MgNiO3 (0001) surface (R-3, no. 148), 13.5 Å film | DFT (PBEsol) | valence band maximum below the vacuum level 7.1 eV
RbCdIrCl6 (11-20) surface (P312, no. 149), 6.5 Å film | r2SCAN meta-GGA | valence band maximum below the vacuum level 6.5 eV
SrBiBS4 (110) surface (C2/m, no. 12), 11.2 Å film | HSE06 hybrid DFT | valence band maximum below the vacuum level 6.0 eV
scandium aluminate perovskite (100) surface, 10.4 Å film | DFT-LDA | valence band maximum below the vacuum level 6.8 eV
Cs2Rb2OAt2 (100) surface (I4/mmm, no. 139), 8.5 Å film | DFT (PBEsol) | valence band maximum below the vacuum level 2.7 eV
Sn3Se3S, neutral antisite selenium on the tin sublattice (next to 2 S and 2 Se) in a sheet, 28-atom cell | HSE06 hybrid DFT (remark: doubtful) | valence band maximum below the vacuum level 5.3 eV
Ga3Al2As4Sb (010) surface (Cm, no. 8), 4.1 Å film | HSE06 hybrid DFT | valence band maximum below the vacuum level 5.7 eV
15R-zinc sulfide (11-20) surface, 7.6 Å film | DFT (PBEsol) | valence band maximum below the vacuum level 6.1 eV [measured: ZnS (phase not stated): ionisation energy = 7.5 eV (photothreshold)]
NaBeP (11-20) surface (P-6m2, no. 187), 20.1 Å film | SCAN | valence band maximum below the vacuum level 4.1 eV
In2AlAs3 (010) surface (Imm2, no. 44), 18.9 Å film | HSE06@PBE | valence band maximum below the vacuum level 5.3 eV
Ba2MgF6, (100) film, about 8 Å thick (on the ordered crystal's own axes), with H for the outermost F | HSE06 hybrid DFT | valence band maximum below the vacuum level 5.4 eV
Cs2Te3 (100) surface (Immm, no. 71), 8.8 Å film | HSE06 hybrid DFT | valence band maximum below the vacuum level 3.8 eV
InGa2P2Sb (100) surface (Imm2, no. 44), 8.1 Å film | DFT (PBEsol) | valence band maximum below the vacuum level 4.7 eV
tin sesquisulfide, two-dimensional (2D) nanosheet | DFT (PBEsol) | valence band maximum below the vacuum level 5.5 eV
MgWO4 (C2/c), sheet, 1 layer | vdW-DF-cx | valence band maximum below the vacuum level 8.3 eV
InSbSe, lead substituting for antimony (site 2 of 2) in a sheet, 1 in 12 | r2SCAN meta-GGA (remark: doubtful) | valence band maximum below the vacuum level 5.1 eV
MnPt2Se6, two-dimensional (2D) nanosheet | r2SCAN meta-GGA | valence band maximum below the vacuum level 5.7 eV
HfAsP (100) surface (P4/nmm, no. 129), 3.6 Å film | TASK | valence band maximum below the vacuum level 5.2 eV
In2HfO5, (001) thin film, about 11 Å thick (on the ordered crystal's own axes), with V for the outermost In | TASK | valence band maximum below the vacuum level 4.0 eV
IrPTe (Pca21), (010) surface, 12.1 Å film | HSE06 hybrid DFT | valence band maximum below the vacuum level 5.4 eV
zirconium tetrafluoride (Ccce, no. 68), two-dimensional (2D) nanosheet, 1 layer | r2SCAN+D3(BJ) | valence band maximum below the vacuum level 10.4 eV
SrCF (010) surface (C2/m, no. 12), 10.2 Å film | r2SCAN meta-GGA | valence band maximum below the vacuum level 4.7 eV
Rb3CoH6 (Fm-3m), (110) surface, 6.0 Å film | HSE06 hybrid DFT | valence band maximum below the vacuum level 3.8 eV
NbW2AlN4 (11-20) surface (P3m1, no. 156), 6.0 Å film | r2SCAN+SOC | valence band maximum below the vacuum level 3.7 eV
Sr2AgO2Br (11-20) surface (R-3m, no. 166), 8.0 Å film | r2SCAN meta-GGA | valence band maximum below the vacuum level 4.0 eV
HgZnSeTe (110) surface (Pmn2_1, no. 31), 7.7 Å film | DFT (PBEsol) | valence band maximum below the vacuum level 5.4 eV
BaAg2HfSe4 (100) surface (I222, no. 23), 10.0 Å film | DFT-LDA | valence band maximum below the vacuum level 5.7 eV
ZrTiO4 (P-421m), (100) surface, 9.4 Å film | OFR2 | valence band maximum below the vacuum level 7.3 eV
ScGaAl2O6 (10-10) surface (P-3m1, no. 164), 10.9 Å film | DFT-LDA | valence band maximum below the vacuum level 6.3 eV
NaBaHgBi (110) surface (F-43m, no. 216), 8.5 Å film | DFT (PBEsol) | valence band maximum below the vacuum level 3.4 eV
NaLiZnO2 (100) surface (C2/m, no. 12), 15.8 Å film | DFT (PBEsol) | valence band maximum below the vacuum level 4.1 eV
3R-tungsten disulfide, two-dimensional (2D) nanosheet, 3 layers | HSEsol (remark: doubtful) | valence band maximum below the vacuum level 5.6 eV [measured: WS2 (R3m): ionisation energy = 5.74 eV (film, 1 layer)]